Simulation summary

- Cs2InBr4Cl (space group I4mm): hybrid DFT (HSE06) calculated Eg 3.93 eV
- Y2Co6Al3B (space group P-6m2), on the lattice of Y2Ir6Al3B: mTASK calculated Eg 0.00 eV
- MnRh2In (space group P4/mmm), -2% biaxial strain in the (001) plane: WC calculated Eg 0.00 eV
- α-arsenic telluride: HSE06+D3(BJ) calculated Eg 0.76 eV [measured: band gap = 0.46 eV (alpha, monoclinic)]